compound  space group  case  functional  remark  result  lab value
(001) rock-salt TiN surface  Fm-3m  film 18.9 angstroms in thickness  DFT-LDA  -  DOS near EF (about ±0.2 eV) 0.393 states/eV per atom  -
(11-20) rhombohedral Pb₂SeTe surface  R-3m  film 4.5 angstroms in thickness  hybrid DFT (HSE06)  -  calculated bandgap 1.91 eV  bulk PbSe0.5Te0.5 (alloy, Fm-3m): band gap = 0.3 eV (300 K, optical gap)
(110) orthorhombic PbSn surface  Pmma  film 11.8 angstroms in thickness  WC  doubtful: it includes the strain energy of another functional's geometry  γ_surf 0.10 J/m²  -
orthorhombic Ta₂O₅  Pbam  substitutional Hf impurity at the Ta site, sublattice concentration 1/8  DFT (PBEsol)  -  cell length a 5.907 Å; unit cell dimension b 12.03 Å; cell length c 3.663 Å; average of the 5 shortest interatomic distances from the doping site 2.002 Å; ΔV_atom/V_atom 6.917 %  -